DFT results

Crystal & Space group & Case & Method & Remark & Result & experimental value \\
\hline
Pt$_5$Cd & Cmmm & - & r2SCAN & - & electronic DOS in a window of about ±0.2 eV centered on the Fermi energy 0.881 states/eV per atom & - \\
CuAu$_2$Zn & P4/mmm & - & r2SCAN & - & electronic DOS in a window of about ±0.2 eV centered on the Fermi energy 0.294 states/eV per atom; ħω_p (directional average) 8.530 eV; intraband plasma energy for polarisation parallel to the basal plane 8.813 eV; ħω_p,c 7.935 eV; directionally averaged resistivity–mean free path product 8.358 10⁻¹⁶ Ω m²; basal-plane ρλ 7.861 10⁻¹⁶ Ω m² & - \\
B20 nickel monosilicide & P2$_1$3 & -2.4% uniaxial deformation along [111] & r2SCAN & - & electronic DOS in a window of about ±0.2 eV centered on the Fermi energy 0.303 states/eV per atom; E$_{strained}$ − E$_{unstrained}$ 4.199 meV per atom; uniaxial stress (tension positive) -4.600 GPa & - \\
AlSe (aluminum monoselenide) & P6$_3$/mmc & - & PBEsol+D3(BJ) & - & electronic DOS in a window of about ±0.2 eV centered on the Fermi energy 0.319 states/eV per atom; ⟨v$_F$⟩ 7.630 10⁵ m/s; ΔE (vs. R3m phase) 170.8 meV per atom & - \\
BaBiAs & P21/m & - & LDA & doubtful & electronic DOS in a window of about ±0.2 eV centered on the Fermi energy 0.377 states/eV per atom & - \\
VMn2Si & Fm-3m & at 7.5 GPa & r²SCAN+SOC & - & electronic DOS in a window of about ±0.2 eV centered on the Fermi energy 0.739 states/eV per atom & - \\
SiIn & Cm & constrained to the SiSn lattice & LDA & doubtful & electronic DOS in a window of about ±0.2 eV centered on the Fermi energy 0.398 states/eV per atom & - \\
WC-type ruthenium monoboride & - & - & AM05 & - & electronic DOS in a window of about ±0.2 eV centered on the Fermi energy 0.266 states/eV per atom; ⟨v$_F$⟩ 6.781 10⁵ m/s & - \\
Ag5Al & P4/mmm & at 6 GPa & MS-B86bl & - & electronic DOS in a window of about ±0.2 eV centered on the Fermi energy 0.273 states/eV per atom & - \\
NbTa3CN3 & P3m1 & - & WC & - & electronic DOS in a window of about ±0.2 eV centered on the Fermi energy 0.344 states/eV per atom & - \\
Ge$_2$GaSbSe$_5$ & R3m & - & MVS & - & electronic DOS in a window of about ±0.2 eV centered on the Fermi energy 0.206 states/eV per atom & - \\
WPtCd & P4/nmm & -1.5% (001) biaxial strain & LAK & - & electronic DOS in a window of about ±0.2 eV centered on the Fermi energy 0.383 states/eV per atom & - \\
TaTi4Al5 & P4/mmm & - & r²SCAN+rVV10 & - & electronic DOS in a window of about ±0.2 eV centered on the Fermi energy 0.718 states/eV per atom & - \\
Y$_2$VAu$_3$ & R$\bar{3}$m & - & rMS-RPBEl & - & electronic DOS in a window of about ±0.2 eV centered on the Fermi energy 0.938 states/eV per atom; spin polarisation of the electronic states near the Fermi level 12.53 %; maximum local spin moment 2.545 μB & - \\
Sr$_2$Cu$_2$InSi & P4mm & constrained to the Sr$_2$Ir$_2$InSi lattice & r2SCAN & - & electronic DOS in a window of about ±0.2 eV centered on the Fermi energy 0.518 states/eV per atom; ħω_p (directional average) 4.101 eV; intraband plasma energy for polarisation parallel to the basal plane 4.795 eV; ħω_p,c 2.113 eV; directionally averaged resistivity–mean free path product 16.44 10⁻¹⁶ Ω m²; basal-plane ρλ 12.11 10⁻¹⁶ Ω m² & - \\
Cd$_2$Pb$_2$P$_3$Sb & C2 & - & r2SCAN & - & electronic DOS in a window of about ±0.2 eV centered on the Fermi energy 0.024 states/eV per atom & - \\
RhCuAl$_4$ & R$\bar{3}$m & - & HSE06 & - & electronic DOS in a window of about ±0.2 eV centered on the Fermi energy 0.316 states/eV per atom & - \\
CsCl-type RhIn & Pm$\bar{3}$m & -3% (001) biaxial strain & BEEF-vdW & - & electronic DOS in a window of about ±0.2 eV centered on the Fermi energy 0.342 states/eV per atom; ⟨v$_F$⟩ 6.709 10⁵ m/s; average in-plane stress (σ$_{xx}$ + σ$_{yy}$)/2 (tensile > 0) -1.045 GPa & - \\
La$_4$Sc$_4$SeS & C2/m & - & rev-vdW-DF2 & - & electronic DOS in a window of about ±0.2 eV centered on the Fermi energy 1.981 states/eV per atom & - \\
SnGe9 & I-4m2 & - & PBEsol & - & electronic DOS in a window of about ±0.2 eV centered on the Fermi energy 0.042 states/eV per atom; Voigt–Reuss–Hill shear modulus 41.33 GPa; Young's modulus E in the Hill approximation 101.8 GPa; C$_{11}$ 121.5 GPa; C$_{12}$ 26.10 GPa; C$_{13}$ 42.47 GPa & - \\
MgZrCu$_4$ & F$\bar{4}$3m & - & MS-PBEl & - & electronic DOS in a window of about ±0.2 eV centered on the Fermi energy 0.414 states/eV per atom & - \\
BaZnSiGe$_2$ & I4mm & - & HSE06 & - & electronic DOS in a window of about ±0.2 eV centered on the Fermi energy 0.249 states/eV per atom & - \\
FePtNi & I4mm & +2.4% biaxial strain in the (110) plane & HSE06 & doubtful: it relaxed to a cell whose proportions differ from the given one's by over 8% & electronic DOS in a window of about ±0.2 eV centered on the Fermi energy 0.274 states/eV per atom; spin polarisation of the electronic states near the Fermi level -29.34 %; maximum local spin moment 3.552 μB; E$_{strained}$ − E$_{unstrained}$ 12.80 meV per atom; average in-plane stress (σ$_{xx}$ + σ$_{yy}$)/2 (tensile > 0) 6.120 GPa & - \\
CaPdAlSi2 & I-4m2 & - & r2SCAN & - & electronic DOS in a window of about ±0.2 eV centered on the Fermi energy 0.207 states/eV per atom & - \\
TiRu2 & P-6m2 & on the lattice of MoRu2 & HSE06 & - & electronic DOS in a window of about ±0.2 eV centered on the Fermi energy 0.792 states/eV per atom & - \\
PbGe$_3$Si & Imm2 & -1.5% uniaxial deformation along [010] & HSE06 & - & electronic DOS in a window of about ±0.2 eV centered on the Fermi energy 0.028 states/eV per atom; E$_{strained}$ − E$_{unstrained}$ 1.906 meV per atom; uniaxial stress (tension positive) -1.599 GPa & - \\
NiCo & Pm$\bar{3}$m & - & WC & - & electronic DOS in a window of about ±0.2 eV centered on the Fermi energy 1.835 states/eV per atom; ⟨v$_F$⟩ 2.171 10⁵ m/s; spin polarisation of the electronic states near the Fermi level -79.36 %; maximum local spin moment 1.745 μB & NiCo (alloy, Fm-3m): ordered moment 1.8 μB (for Co, neutron diffuse scattering) \\
NiAu & P4/nmm & at 8 GPa & LDA+SOC & - & electronic DOS in a window of about ±0.2 eV centered on the Fermi energy 1.106 states/eV per atom; maximum local spin moment 0.389 μB; highest atom-resolved orbital moment m$_L$ in absolute value 0.040 μB & - \\
MnFe$_2$Rh & I4/mmm & - & r2SCAN & doubtful: it relaxed to a cell whose proportions differ from the given one's by over 8% & electronic DOS in a window of about ±0.2 eV centered on the Fermi energy 0.816 states/eV per atom; ⟨v$_F$⟩ 3.983 10⁵ m/s; spin polarisation of the electronic states near the Fermi level -49.42 %; C$_{11}$ 115.6 GPa; C$_{12}$ 227.1 GPa; C$_{13}$ 131.6 GPa & - \\
Hf4PtPd & P4/mmm & -1.2% uniaxial strain along [001] & TM & - & electronic DOS in a window of about ±0.2 eV centered on the Fermi energy 0.523 states/eV per atom; E$_{strained}$ − E$_{unstrained}$ 0.823 meV per atom; uniaxial stress (tension positive) -1.226 GPa & - \\
Ti6Ga2C & P4/mmm & +2% uniaxial strain along [001], other dimensions held & LDA (VWN) & - & electronic DOS in a window of about ±0.2 eV centered on the Fermi energy 1.074 states/eV per atom & - \\
HfAgGa & P$\bar{6}$m2 & constrained to the HfAgSi lattice & r2SCAN & - & electronic DOS in a window of about ±0.2 eV centered on the Fermi energy 0.427 states/eV per atom; ⟨v$_F$⟩ 5.722 10⁵ m/s; ħω_p (directional average) 4.787 eV; intraband plasma energy for polarisation parallel to the basal plane 4.295 eV; ħω_p,c 5.644 eV; directionally averaged resistivity–mean free path product 13.09 10⁻¹⁶ Ω m² & - \\